DFT results

1. Ce2Lu2O7 (space group P-4m2): DFT-r2SCAN V/N 13.9 Å³/atom
2. Rb2AgFeF6 (space group Fm-3m): DFT-r2SCAN V/N 16.2 Å³/atom
3. Li20Co11O32 (space group C2): r2SCAN+U mass density 4.22 g/cc, decomposition energy (negative if stable) 37 meV/atom
4. CsAu2As (space group Pnma): DFT-r2SCAN mass density 7.60 g/cc, decomposition energy (negative if stable) -12 meV/atom, cohesive energy of the solid 3.06 eV/atom
5. RuIrO4 (space group Cmmm): DFT-r2SCAN (remark: the magnetic order is undecided) site magnetic moment (max.) 0.42 μB, μ_0M 0.00 T, abs((N_↑ − N_↓)/(N_↑ + N_↓)) at E_F 0.0 %, energy advantage of parallel spin alignment over the best alternative arrangement -2.6 meV per magnetic atom
6. RhIrTe4 (space group P-3m1): DFT-r2SCAN gravimetric O2 uptake in the first step 11.9 %
7. SrRh2P2 (space group I4/mmm): DFT-r2SCAN V/N 18.5 Å³/atom
8. Sr2TiMoO6 (space group Fm-3m): DFT-HSE06 theoretical band-gap energy 0.29 eV
9. GdRh5H4 (space group Cccm): DFT-r2SCAN V/N 11.2 Å³/atom
10. YNi3Ga2 (space group P6/mmm): DFT-PBE V/N 15.1 Å³/atom; vs experiment: volume = 14.99 Å³/atom (diffraction)
11. MnPtBi (space group F-43m): DFT-PBE theoretical band-gap energy 0.00 eV
12. RbPF6 (space group R-3): r2SCAN+rVV10 mass density 3.54 g/cc, decomposition energy (negative if stable) -224 meV/atom, cohesive energy of the solid 4.29 eV/atom
13. Ca4Eu2Mg3 (space group I4/mcm): DFT-PBE energy advantage of parallel spin alignment over the best alternative arrangement 4 meV per magnetic atom
14. MoBeB (space group Cmcm): DFT-r2SCAN mass density 6.31 g/cc, decomposition energy (negative if stable) 185 meV/atom, cohesive energy of the solid 5.43 eV/atom, density of states at the Fermi energy 0.42 per eV per atom
15. RbGaSi3As4 (space group Cm): DFT-r2SCAN modulus of elasticity in shear 21 GPa, Young's modulus 52 GPa
16. perovskite-type RbNbO3 (space group Amm2): r2SCAN+rVV10 formation energy -2.77 eV/atom
17. PdCr2O4 (space group I41/amd): DFT-r2SCAN V/N 11.0 Å³/atom
18. Sr2NBr (space group R-3m): DFT-PBE magnetization M 0.00 μB per atom
19. Zr2Ni3As2Te (space group I-4m2): DFT-r2SCAN mass density 7.07 g/cc, cohesive energy of the solid 4.92 eV/atom, density of states at the Fermi energy 0.04 per eV per atom
20. Na3MgMnO5 (space group Cm), double counting: following, kelvin: 600: PBEsol+DMFT at 600 K magnetic-ion contribution to the states at the poorer edge of that gap 0.0 %
21. cryolite-type Na3YF6: DFT-r2SCAN mass density 3.22 g/cc, decomposition energy (negative if stable) 63 meV/atom, cohesive energy of the solid 4.79 eV/atom
22. CrMo2S4 (space group C2/m): r2SCAN+rVV10 mass density 5.47 g/cc, decomposition energy (negative if stable) 11 meV/atom, cohesive energy of the solid 4.91 eV/atom, density of states at the Fermi energy 0.30 per eV per atom
23. monoclinic MoO2: DFT-r2SCAN mass density 6.47 g/cc, decomposition energy (negative if stable) -102 meV/atom, cohesive energy of the solid 5.88 eV/atom, density of states at the Fermi energy 0.16 per eV per atom; vs experiment: density = 6.47 g/cm³ (given as specific gravity), cohesive energy = 6.03 eV per atom (heats of formation)
24. LaMgCu2 (space group P63/mmc): DFT-r2SCAN magnetization M 0.00 μB per atom